Computed values

DFT-LDA predicts that Ca₂Rb₂AsSb in P4mm ((001) plane strained biaxially by +1%) has an atomic volume of 35.8 A^3/atom. GGA-PBEsol predicts that Hf₂ScNaO₆ in Pmm2 (P = 1.5 GPa) has an atomic volume of 13.2 A^3/atom. PET-OMAD-S (machine-learned potential) predicts that Al₃Ga₂In₂As₇ in I4̄m2 has an atomic volume of 24.3 A^3/atom. PBE+D3(BJ) gives In2TeSe in Cm (-1.6% uniaxial strain along [100]) a calculated direct gap Eg,dir of 0.295 eV. PBE+D3(BJ) predicts that PbMgO₂ in P4mm has a min. optical phonon freq. at Γ (imag. as negative) of 180.2 cm⁻¹. GGA-PBEsol predicts that Al₃NSb₂ in P3m1 has an electronic density of states near the Fermi level (within about 0.4 eV) of 0.135 states/eV per atom. optB88-vdW predicts that Nb2W3 in I4/mmm has an electronic density of states near the Fermi level (within about 0.2 eV) of 0.536 states/eV per atom. GGA-PBE predicts that Ga₂Al₂Ni₇ in P6̄m2 has a unit-cell parameter a of 4.010 Å, a c lattice constant of 9.857 Å, a density ρ of 7.309 g/cm3 and a mean distance to the closest neighbouring atom of 2.377 Å. GGA-PBE gives SnPbZn₂ in Pm ((001) plane strained biaxially by +1%) an atomic volume of 23.2 A^3/atom. GGA-PBEsol gives CsPbF3 in I4/mcm (remark: doubtful: it includes the strain energy of another functional's geometry) a formation energy per atom of -2.51 eV atom⁻¹. r²SCAN gives Tl₂CO₃ in C2/m an effective mass of electrons of 0.50 m0. GGA-PBE predicts that Tl₂As₂SnS₆ in P3̄ has a formation energy per atom of -0.31 eV atom⁻¹. As measured, ZrN (Fm-3m) has a volume of 11.99 Å³/atom (diffraction). r²SCAN predicts that rock-salt ZrN in Fm-3m has an atomic volume of 12.1 A^3/atom. GGA-PBE predicts that TiSiC₂ in P6₃mc (in the HfSiC₂ lattice) (remark: without LO-TO splitting) has a highest-frequency Γ mode without LO–TO splitting of 671 cm⁻¹. r²SCAN predicts that Zr₂CaBaO₆ in P4/mmm has a calculated direct gap Eg,dir of 4.077 eV. r²SCAN gives OsMnWZr in I4̄m2 (remark: doubtful: it includes the strain energy of another functional's geometry) a formation energy per atom of -0.04 eV atom⁻¹. GGA-PBEsol predicts that dhcp Al has a min. optical phonon freq. at Γ (imag. as negative) of 84.58 cm⁻¹. As measured, CdAg (Pm-3m) has a volume of 18.46 Å³/atom (diffraction). PW91 predicts that CdAg in Pm-3m has an atomic volume of 19.2 A^3/atom. CHGNet 0.3.0+D3(BJ) (machine-learned potential) predicts that Ta₂O₅ in Pmmn ((100) plane strained biaxially by -0.5%) has an E_strain of 0.792 meV atom⁻¹ and a half-trace of the in-plane stress tensor (compression negative) of -1.887 GPa. GGA-PBEsol gives Ca₂AsCl in P3m1 (remark: without LO-TO splitting) a highest-frequency Γ mode without LO–TO splitting of 250 cm⁻¹. PBE0@PBE gives Ga₃In₉Se₆TeS₅ in P31m ((0001) plane strained biaxially by -3%, remaining dimensions unchanged) a calculated direct gap Eg,dir of 2.473 eV. r²SCAN predicts that Si₂GeN₄ in P2₁/m (+2% [010] uniaxial strain) has an effective mass of electrons of 0.40 m0. GGA-PBEsol predicts that Na₇AgO₄ in R3̄m (remark: doubtful) has a mh* (harmonic average over directions) of 3.937 m0. GGA-PBEsol predicts that W2MoSi6 in C222 (+1.5% biaxial strain in the (100) plane, other dimensions held) has a min. optical phonon freq. at Γ (imag. as negative) of 147.7 cm⁻¹. GGA-PBE gives Cu₂AlCo in P4mm (in the CoNiCu₂ lattice) an electronic density of states near the Fermi level (within about 0.2 eV) of 0.737 states/eV per atom, a spin polarisation in the vicinity of the Fermi level of -45.20 % and a max. atomic spin moment ms of 0.561 Bohr magnetons. AM05 predicts that Ti₄NbN₅ in R3̄m has an electronic density of states near the Fermi level (within about 0.2 eV) of 0.432 states/eV per atom. When unstrained Ga2Se3 (β, Cc) is measured, the band gap is 2.04 eV (77 K, indirect, electroabsorption). PBE+D3(BJ) predicts that beta-Ga2Se3 in Cc (-1.5% biaxial strain in the (100) plane) has a calculated band gap Eg of 0.97 eV. PET-OMAD-S+D3(BJ) (machine-learned potential) gives HgKRbO₂ in I4mm (-1.2% [001] uniaxial strain) an E_strain of 0.680 meV atom⁻¹ and a uniaxial stress (tension positive) of -0.865 GPa. MACE-MPA-0 (machine-learned potential) gives InSi₂TaO₈ in I4̄m2 a min. optical phonon freq. at Γ (imag. as negative) of 132.6 cm⁻¹. GGA-PBE predicts that AuInSn3 in Cc (+0.5% biaxial strain in the (100) plane) has an atomic volume of 26.3 A^3/atom. DFT-LDA predicts that MnGeO4 in Cmmm (remark: not the ground state) has a net spin moment of 0.49 Bohr magnetons per atom. PBE+D3(BJ) gives Zn₂Mg₂TeSe₃ in Fmm2 ((001) plane strained biaxially by -0.75%) a calculated direct gap Eg,dir of 1.698 eV.